Simulation summary

| Formula | Space group | Theory | Remark | Atomic volume [Å3/atom] | experiment |
|---|---|---|---|---|---|
| TiAu2 | No. 139 | HSEsol | - | 16.4 | volume = 16.74 Å³/atom (diffraction) |
| wadeite-type K2Si4O9 | - | HSE06+D3 | - | 11.8 | volume = 12.00 Å³/atom (diffraction) |
| half-Heusler TiNiSb | - | DFT (PBE) | - | 17.6 | volume = 16.92 Å³/atom (diffraction) |
| zinc-blende InP | F-43m | r2SCANh | - | 25.6 | volume = 25.27 Å³/atom (diffraction) |
| α-KHF2 | I4/mcm | AM05 | - | 14.0 | volume = 13.68 Å³/atom (diffraction) |
| rhombohedral Bi2Te3 | - | optB88-vdW | - | 36.0 | volume = 33.87 Å³/atom (diffraction) |
| V5Ge3 | No. 140 | vdW-DF-cx | - | 13.4 | V5Ge3 (P63/mcm): volume = 14.23 Å³/atom (diffraction) |
| chalcopyrite CuInSe2 | No. 122 | B3LYP | - | 26.2 | volume = 24.24 Å³/atom (diffraction) |
| ilmenite NaBiO3 | R-3 | revTPSS | - | 14.8 | volume = 14.31 Å³/atom (diffraction) |
| NbBr5 | No. 2 | B3LYP | it relaxed far from the starting structure | 121.7 | volume = 30.28 Å³/atom (215 K, diffraction) |
| rock-salt ScN | - | vdW-DF2 | - | 12.0 | volume = 11.46 Å³/atom (diffraction) |
| CsCl-type ScAu | - | hybrid DFT (HSE06) | - | 19.5 | volume = 19.14 Å³/atom (diffraction) |
| La3LuSe6 | No. 58 | DFT (PBE) | - | 27.5 | volume = 26.68 Å³/atom (193 K, diffraction) |
| spherocobaltite (CoCO3) | - | revTPSS | - | 9.3 | volume = 9.37 Å³/atom (diffraction) |
| Bi4Si3O12 | I-43d | HSEsol | - | 14.1 | volume = 14.38 Å³/atom (diffraction) |
| Cd2SnO4 | Pbam | optB88-vdW | - | 13.0 | volume = 12.51 Å³/atom (diffraction) |